compound  space group  case  method  remark  result  observed
orthorhombic Ga$_{2}$PSb  Pmc2$_{1}$  at the lattice parameters of Ga$_{2}$AsP  PBEsol  -  calculated band-gap energy 0.24 eV  -
Al8Pb  I4/mmm  -  PBEsol+D3(BJ)  -  density of electronic states g(E) within roughly 0.2 eV on either side of the Fermi level 0.407 states/eV per atom  -
trigonal AlAsBN  P3m1  -  r2SCAN  -  mass per unit volume 4.062 g/cm3; mean distance to the closest neighbouring atom 1.892 angstrom; lattice constant a 3.085 angstrom; c lattice constant 18.86 angstrom; As-site bond distance averaged over the first neighbor shell 2.335 angstrom  -
Pd4Co4Si3Ge  I4mm  -  PET-OMat-S (machine-learned potential)  without LO-TO splitting  highest phonon wavenumber at q = 0 (without LO–TO splitting) 411 1/cm  -
rhombohedral CdMn$_{3}$Se$_{2}$Te$_{2}$  R3m  at the lattice parameters of CdZn$_{3}$Se$_{2}$Te$_{2}$  HSE06  -  maximum atom-resolved spin moment 4.601 Bohr magnetons  -
cubic Ni$_{2}$Ta  Fd$\bar{3}$m  -  WC  doubtful: it includes the strain energy of another functional's geometry  E$_{form}$ -0.26 eV per atom  -
tetragonal AsCe$_{2}$Cl$_{2}$I  P4mm  -  optB86b-vdW  -  density of electronic states g(E) within roughly 0.2 eV on either side of the Fermi level 2.444 states/eV per atom; degree of spin polarisation around E$_{F}$ 96.13 %; maximum atom-resolved spin moment 0.996 Bohr magnetons  -
triclinic C$_{6}$H$_{11}$NSe$_{5}$  P1  P = 4 GPa  rVV10  doubtful  harmonic mean of the directional hole effective masses 1.905 m_e  -
tetragonal CoGa$_{5}$Hf  P4/mmm  -  BEEF-vdW  -  V/N 16.3 Å3/atom  -
trigonal Co$_{2}$O$_{6}$Sb  P$\bar{3}$1m  -  PET-OMat-S (machine-learned potential)  -  G$_{VRH}$ 108.4 GPa; Hill Young's modulus E$_{H}$ 275.9 GPa; elastic stiffness coefficient c$_{11}$ 337.2 GPa; elastic stiffness coefficient c$_{12}$ 137.0 GPa; elastic stiffness coefficient c$_{13}$ 147.3 GPa; elastic stiffness coefficient c$_{33}$ 288.7 GPa  -
monoclinic S$_{5}$Se$_{3}$TaW$_{3}$  Cm  under biaxial strain of +2% in the (100) plane  rev-vdW-DF2  -  V/N 19.9 Å3/atom  -
cubic CaSe$_{3}$Ti  Pm$\bar{3}$m  -  r2SCAN+rVV10  -  V/N 24.4 Å3/atom  -
tetragonal BCo$_{2}$  I4/mcm  in the ferromagnetic phase  N12  -  total magnetic moment per atom 0.56 μB/atom  BCo2 (I4/mcm): saturation moment per atom = 0.507 μB (printed per 3d atom)
Zr2Ag2Ga3Sn  Fmmm  -  SevenNet-0 (machine-learned potential)  doubtful: it relaxed to a cell whose proportions differ from the given one's by over 8%; without LO-TO splitting  highest phonon wavenumber at q = 0 (without LO–TO splitting) 204 1/cm  -
cubic CoNi$_{3}$Se$_{4}$  P$\bar{4}$3m  under biaxial strain of -1.5% in the (110) plane  MACE-MPA-0 (machine-learned potential)  -  V/N 18.5 Å3/atom  -
In4GaYN6  P3  -  SevenNet-l3i5+D3(BJ) (machine-learned potential)  -  E$_{form}$ -0.37 eV per atom  -
WCoNi2Ge2  P4mm  -  HISS  -  density of electronic states g(E) within roughly 0.2 eV on either side of the Fermi level 0.198 states/eV per atom; degree of spin polarisation around E$_{F}$ -42.57 %; maximum atom-resolved spin moment 2.340 Bohr magnetons  -
tetragonal Ba$_{3}$Mg$_{4}$Sr  P4/mmm  +3% axial strain along [001] at fixed cross-section  r2SCAN  doubtful  E$_{strained}$ − E$_{unstrained}$ 2.549 meV per atom  -
orthorhombic GePd$_{2}$SiTa$_{2}$  Pmc2$_{1}$  -  r2SCAN  -  E$_{form}$ -0.52 eV per atom  -
orthorhombic Cu$_{2}$Ni$_{2}$Sn$_{3}$  Amm2  -  r2SCAN  without LO-TO splitting  highest phonon wavenumber at q = 0 (without LO–TO splitting) 225 1/cm  -
tetragonal Ga$_{5}$PtU  P4/mmm  -  PBEsol+SOC  -  density of electronic states g(E) within roughly 0.2 eV on either side of the Fermi level 0.976 states/eV per atom; maximum absolute site-resolved orbital moment m$_{orb}$ 0.604 Bohr magnetons  -
monoclinic Ga$_{4}$S$_{4}$SeTe  C2/m  P = 12 GPa  HSE06  -  density of electronic states g(E) within roughly 0.2 eV on either side of the Fermi level 0.290 states/eV per atom  -
monoclinic C$_{2}$N$_{2}$NiSSe  Cm  magnetic configuration: parallel  rev-vdW-DF2  -  maximum atom-resolved spin moment 1.251 Bohr magnetons  -
cubic Ag$_{15}$Cl$_{3}$P$_{4}$S$_{16}$  I$\bar{4}$3d  under biaxial strain of -1.5% in the (110) plane  PET-OMAD-S (machine-learned potential)  doubtful: the cells may differ in a second way, such as a distortion that only some of them made, so their differences needn't come from the stated change  V/N 20.6 Å3/atom  unstrained Ag15Cl3P4S16 (I-43d): volume = 21.49 Å³/atom (diffraction)
monoclinic CN$_{4}$OZr$_{6}$  C2  -  r2SCAN  -  lattice constant a 5.642 angstrom; length of lattice vector b 9.792 angstrom; c lattice constant 5.650 angstrom; mass per unit volume 7.120 g/cm3; mean distance to the closest neighbouring atom 2.253 angstrom; lattice parameter β (conventional cell) 109.4 deg  -
cubic CuInPdZr  F$\bar{4}$3m  -  PET-OMat-S (machine-learned potential)  without LO-TO splitting  highest phonon wavenumber at q = 0 (without LO–TO splitting) 170 1/cm  -
wurtzite MgSe  P63mc  -0.75% uniaxial strain along [1-100]  PBEsol  -  static k value 7.3  -
cubic AgBiBr$_{6}$Rb$_{2}$  Fm$\bar{3}$m  uniaxial strain ε = +1% along [111]  PET-OMat-S (machine-learned potential)  -  V/N 37.3 Å3/atom  -
tetragonal Ba$_{2}$FO$_{3}$Tl  P4/nmm  -  HSE06  -  V/N 18.3 Å3/atom  -
TiNbCo5Pt  Pmm2  -  r2SCAN  -  E$_{form}$ -0.20 eV per atom  -
Ca2RuAg3O6  C2/m  -  r2SCAN  -  maximum atom-resolved spin moment 2.067 Bohr magnetons  -
cubic NbTe$_{2}$  Pa$\bar{3}$  -  PET-MAD-S 1.6 (machine-learned potential)  doubtful: it includes the strain energy of another functional's geometry  E$_{form}$ -0.19 eV per atom  -